First-principles data

At the DFT-r2SCAN level, GaCuZr<sub>4</sub> (P4/mcc, #124) shows a bulk modulus K of 111 GPa.
At the DFT-r2SCAN level, Ni<sub>3</sub>MgB (Pm-3m, #221) shows a bulk modulus K of 164 GPa.
At the r2SCAN+rVV10 level, La4IrAsTe2 (P2/m) shows a bulk modulus K of 62 GPa.
At the DFT-PBEsol level, AuLaSb<sub>2</sub> (P4/nmm, #129) shows a bulk modulus K of 75 GPa.
According to r2SCANh, Reuss's bound, as under hydrostatic pressure, alpha-germanium telluride has a bulk modulus K of 27 GPa. Experimentally, it has a bulk modulus of 49.9 GPa.
At the DFT-r2SCAN level, SnRhRuHf (I-4m2, #119) shows a bulk modulus K of 206 GPa.
According to vdW-DF3-opt2, rocksalt yttrium antimonide has a bulk modulus K of 64 GPa. In the lab, it shows a bulk modulus of 66 GPa (NaCl type).
At the DFT-r2SCAN level, AuPd<sub>2</sub> (C2/c, #15) shows a bulk modulus K of 170 GPa.
According to DFT-r2SCAN, V<sub>12</sub>Si<sub>3</sub>P (Pmmm, #47) has a bulk modulus K of 209 GPa.
According to DFT-r2SCAN, PtCo<sub>2</sub>Ti (P4/mmm, #123) has a bulk modulus K of 199 GPa.
At the DFT-r2SCAN level, RhV<sub>8</sub> (I4/mmm, #139) shows a bulk modulus K of 205 GPa.
At the rev-vdW-DF2 level, bcc sodium shows a bulk modulus K of 8 GPa. Measurements on it find a bulk modulus of 6.8 GPa (isothermal).
According to MS2, spinel Sn3N4 (Fd-3m) has a bulk modulus K of 182 GPa. As measured, it has a bulk modulus of 149 GPa (γ, spinel, equation of state).
According to LAK, body-centered cubic rubidium has a bulk modulus K of 3 GPa. When it is measured, the bulk modulus is 2.5 GPa (bcc).
According to DFT-r2SCAN, Mg<sub>9</sub>Y<sub>2</sub>Ba (R-3m, #166) has a bulk modulus K of 36 GPa.
At the DFT-r2SCAN level, Al<sub>3</sub>Pd<sub>2</sub>U (P6/mmm, #191) shows a bulk modulus K of 125 GPa. Measurements on it find a bulk modulus of 159 GPa (powder, 295 K, synchrotron XRD in diamond anvil cell).